Simulation summary

With PET-MAD-S 1.6 (machine-learned potential), we obtain for orthorhombic BaTeI (Immm) a bulk modulus of 17 GPa.

Calculations on tetragonal Au$_{2}$ZnGeTe$_{4}$ (I$\bar{4}$) with PET-OMat-S (machine-learned potential) yield a bulk modulus of 44 GPa.

With DFT-PBEsol, we obtain for trigonal LaGa$_{2}$Si$_{2}$ (P$\bar{3}$m1) a bulk modulus of 75 GPa.

Calculations on Rb3NaAuICl2 (Pm) with DFT-PBEsol yield a bulk modulus of 15 GPa.

Calculations on hexagonal Nb$_{3}$GaC$_{2}$ (P6$_{3}$/mmc) with PET-OMAD-S (machine-learned potential) yield a bulk modulus of 188 GPa.

Calculations on Pt10InSn (C2/m) with DFT-PBEsol yield a bulk modulus of 246 GPa.

Calculations on rhombohedral Cd$_{4}$Mg$_{3}$Se$_{2}$Te$_{5}$ (R3m) with DFT-PBEsol yield a bulk modulus of 41 GPa.

Calculations on monoclinic In$_{3}$Ga$_{4}$PAs$_{6}$ (Cm) with DFT-PBEsol yield a bulk modulus of 64 GPa.

Calculations on monoclinic ordered KGaSTe$_{0.5}$Se$_{0.5}$ (Pm) with PET-MAD-S 1.6 (machine-learned potential) yield a bulk modulus of 13 GPa.

With PET-OMat-S (machine-learned potential), we obtain for tetragonal TiRu$_{2}$Al$_{3}$ (P4/mmm) a bulk modulus of 143 GPa.

Calculations on orthorhombic Mo$_{2}$RhPt (Pmmm) with PET-OMAD-S (machine-learned potential) yield a bulk modulus of 274 GPa.

Calculations on monoclinic ordered Na$_{1.5}$Li$_{0.5}$SrSe$_{2}$ (Cm) with DFT-HSE06 yield a bulk modulus of 31 GPa.

Calculations on tetragonal ordered PdGe$_{0.5}$Si$_{0.5}$ (P4mm) with DFT-PBEsol yield a bulk modulus of 158 GPa.

Calculations on Cs2Be2Br3Cl3 (P1) with PET-OMat-S (machine-learned potential) yield a bulk modulus of 8 GPa.

With PET-OMAD-S (machine-learned potential), we obtain for orthorhombic In$_{4}$NSb$_{2}$As (Pmm2) a bulk modulus of 55 GPa.

With PET-MAD-S 1.6 (machine-learned potential), we obtain for Nb8AlGaGe2 (P422) a bulk modulus of 161 GPa.

Calculations on rhombohedral BaCuZn$_{2}$ (R3m) with DFT-PBEsol yield a bulk modulus of 48 GPa.

With PET-OMAD-S (machine-learned potential), we obtain for MgBeSi2P4 (I-4) a bulk modulus of 84 GPa.

Calculations on tetragonal ordered Ba$_{0.25}$Ca$_{0.75}$S (P4/mmm) with DFT-PBEsol yield a bulk modulus of 55 GPa.

With GFN1-xTB (tight binding), we obtain for RuCo2NiSi8 (P4/mmm) (remark: doubtful: it relaxed to a cell whose proportions differ from the given one's by over 8%) a bulk modulus of 132 GPa.

Calculations on NaCd2InSeS3 (Cm) with DFT-PBEsol yield a bulk modulus of 46 GPa.

With DFT-PBEsol, we obtain for triclinic ordered Pb$_{2}$Cd$_{0.5}$Hg$_{0.5}$S$_{2}$Se (P1) a bulk modulus of 39 GPa.

With PET-MAD-S 1.6 (machine-learned potential), we obtain for trigonal NaIrS$_{2}$ (P$\bar{3}$m1) a bulk modulus of 76 GPa.

Calculations on monoclinic Cs$_{5}$F$_{4}$Cl (C2/m) with PET-MAD-S 1.6 (machine-learned potential) yield a bulk modulus of 20 GPa.

Calculations on monoclinic MoSnPtS$_{6}$ (Cm) with rVV10 yield a bulk modulus of 40 GPa.

Calculations on orthorhombic PtIr (Pmmn) with DFT-r2SCAN yield a bulk modulus of 320 GPa. Experimentally, Ir0.5Pt0.5 (fcc solid solution, Fm-3m) has a bulk modulus of 321 GPa (300 K, synchrotron XRD in diamond anvil cell).

Calculations on tetragonal Y$_{2}$RuMg (P4/mmm) with DFT-PBEsol yield a bulk modulus of 57 GPa.

Calculations on Ti2RuAl5 (Cmmm) with DFT-PBEsol yield a bulk modulus of 136 GPa.

With PET-MAD-S 1.6 (machine-learned potential), we obtain for Sc2YAl3N6 (P3m1) a bulk modulus of 207 GPa.

Calculations on PbMg4TeS2Se2 (Cm) with PET-OMAD-S (machine-learned potential) yield a bulk modulus of 53 GPa.

With PET-OMat-S (machine-learned potential), we obtain for MgScAg4 (F-43m) a bulk modulus of 74 GPa.

Calculations on rhombohedral LuH$_{2}$I (R$\bar{3}$m) with rVV10 yield a bulk modulus of 41 GPa.